{"compound": "WTe2", "space_group": "Pmn21", "system": "sheet, 2 layers", "method": "LDA", "work function [eV]": 4.64, "expt.": "WTe2 (Pmn21): work function = 4.9 eV ((001) face, laser ARPES)"}
{"compound": "Ga₃Te₂Se", "space_group": "C2/m", "method": "PET-MAD-S 1.6+D3(BJ) (machine-learned potential)", "energy of formation [eV/atom]": -0.50}
{"compound": "CuAu-I ordered InGaAs2", "space_group": "P-4m2", "system": "neutral As vacancy, 32-atom cell", "method": "GGA-PBEsol", "remark": "doubtful", "net spin moment of the cell [μB]": 0.402, "largest spin moment on one atom [μB]": 0.028}
{"compound": "kyanite (Al₂SiO₅)", "system": "Va_Si× defect (site 1 of 2), 32-atom cell", "method": "AM05", "net spin moment of the cell [μB]": 4, "largest spin moment on one atom [μB]": 0.740}
{"compound": "Cu₃Ni", "space_group": "Pm3̄m", "method": "PET-OMat-S (machine-learned potential)", "volume [Å³/atom]": 11.5}
{"compound": "CuInSTe", "space_group": "R3m", "method": "GGA-PBEsol", "elastic Debye temperature [K]": 180.8}
{"compound": "Sn2SSe3", "space_group": "P3m1", "system": "N substituting for S, 1 in 4", "method": "LDA", "calculated widest gap near the Fermi level [eV]": 0.235, "calculated gap between filled and empty levels [eV]": 0.000}
{"compound": "W₂MoSi₆", "system": "(001) film, about 10 Å thick ({100} on the underlying tetragonal axes)", "method": "r²SCAN", "calculated band gap [eV]": 0.00}
{"compound": "Bi₂Sb₂As₂Se₂Te₇", "system": "P_Se defect (6-fold site) in a sheet, 1 in 4", "method": "PET-OMat-S (machine-learned potential)", "substitution energy [eV]": 1.18}
{"compound": "Nb2WMoSe8", "space_group": "Pmm2", "system": "neutral Se vacancy (next to 2 Mo and 1 Nb), 24-atom cell", "method": "r2SCAN+D3(BJ)", "density of states within about 0.4 eV of the Fermi level [states/eV per atom]": 0.398}
{"compound": "HfZr2TiSi4", "space_group": "Pm", "method": "r²SCAN", "lattice constant a [Å]": 6.861, "lattice constant b [Å]": 3.747, "lattice constant c [Å]": 10.44, "β of the conventional cell [°]": 90.09}
{"compound": "KLiNb2O6", "space_group": "C2", "method": "r²SCAN", "lattice constant a [Å]": 5.260, "lattice constant b [Å]": 9.624, "lattice constant c [Å]": 5.479}
{"compound": "YSc4N5", "space_group": "C2/m", "system": "neutral Sc vacancy (site 1 of 2), 30-atom cell, from the pure elements", "method": "GGA-PBEsol", "defect formation energy [eV]": 9.55}
{"compound": "Mg2SiGeO6", "space_group": "R3", "method": "MS2", "remark": "doubtful: it includes the strain energy of another functional's geometry", "energy of formation [eV/atom]": -2.39}
{"compound": "Zr6VTe2", "space_group": "P-62m", "method": "PET-MAD-S 1.6 (machine-learned potential)", "volume [Å³/atom]": 21.7}
{"compound": "VW₂NbS₈", "space_group": "Pmm2", "method": "PBE+D3(BJ)", "energy of formation [eV/atom]": -1.01}
{"compound": "YMnSi", "space_group": "P4/nmm", "system": "(100) face, 5.8 Å film", "method": "GGA-PBEsol", "surface energy [J/m2]": 1.82}
{"compound": "Sc₂InN₃", "space_group": "P3̄m1", "system": "Ge_In defect, under +3% of biaxial strain in the (0001) plane ({111} on the underlying cubic axes), 1 in 4", "method": "LDA", "lattice constant a [Å]": 3.287, "lattice constant c [Å]": 7.523, "mean distance from the doped site to its 6 nearest neighbours [Å]": 2.213, "change in volume per atom [%]": -0.585}
{"compound": "C14 ZrAl₂", "space_group": "P6₃/mmc", "system": "(101̄0) face, 9.2 Å film", "method": "MS2", "density of states within about 0.2 eV of the Fermi level [states/eV per atom]": 0.542}
{"compound": "Al2Ga4Se3S3", "space_group": "Cm", "method": "PBE+D3(BJ)", "remark": "doubtful", "mean electron mass [m_e]": 0.42}
{"compound": "Zr2W2C3", "space_group": "R3m", "system": "Cl substituting for C (site 2 of 3), 1 in 12", "method": "r²SCAN", "substitution energy [eV]": 1.69}
{"compound": "KRb₃NiHgO₄", "space_group": "Amm2", "method": "GGA-PBE", "remark": "doubtful", "mean distance from Hg to its 2 nearest neighbours [Å]": 1.986}
{"compound": "ordered Ge₀.₂₅Si₀.₇₅", "space_group": "Pm", "method": "r²SCAN", "lattice constant a [Å]": 6.721, "lattice constant b [Å]": 3.883, "lattice constant c [Å]": 9.505}
{"compound": "NaSmS₂", "space_group": "R3̄m", "system": "(112̄0) face, 4.0 Å film", "method": "PET-OMat-S (machine-learned potential)", "surface energy [J/m2]": 0.61}
{"compound": "ordered Sn₀.₂₅Si₀.₇₅", "space_group": "P3m1", "system": "(112̄0) face, 8.0 Å film, hydrogen-capped", "method": "r²SCAN", "electron affinity [eV]": 3.15}
{"compound": "Ba₂ZrHfO₆", "space_group": "Fm3̄m", "method": "GGA-PBEsol", "mean electronic relative permittivity": 4.830, "long-wavelength refractive index (mean over directions)": 2.198, "birefringence (extraordinary less ordinary index)": 0.000}
{"compound": "MgCd₂Hg₂S₂Te₃", "space_group": "Cm", "method": "SevenNet-0 (machine-learned potential)", "volume [Å³/atom]": 31.6}
{"compound": "PtNiSi2", "space_group": "Pmc21", "system": "(010) surface, 11.6 Å film", "method": "r2SCAN+rVV10", "surface energy [J/m2]": 2.50}
{"compound": "wurtzite ZnSe", "system": "(101̄0) face, 6.9 Å film", "method": "GGA-PBEsol", "ionization energy [eV]": 5.68, "expt.": "ZnSe (F-43m): ionisation energy = 6.7 eV (approximate value)"}
{"compound": "delafossite CuScO2", "space_group": "R-3m", "system": "neutral Sc vacancy, 28-atom cell", "method": "GGA-PBEsol", "remark": "doubtful", "net spin moment of the cell [μB]": 1.056, "largest spin moment on one atom [μB]": 0.225}
{"compound": "Sr₂ZrSnO₆", "space_group": "I4/m", "method": "GGA-PBE", "lattice constant a [Å]": 5.779, "lattice constant c [Å]": 8.317}
{"compound": "zinc blende GaP", "system": "(110) face, 11.7 Å film", "method": "GGA-PBE", "mean distance to the nearest neighbour [Å]": 2.363, "distance between the film's outermost nuclei [Å]": 10.15, "shortest distance between two atoms [Å]": 2.344}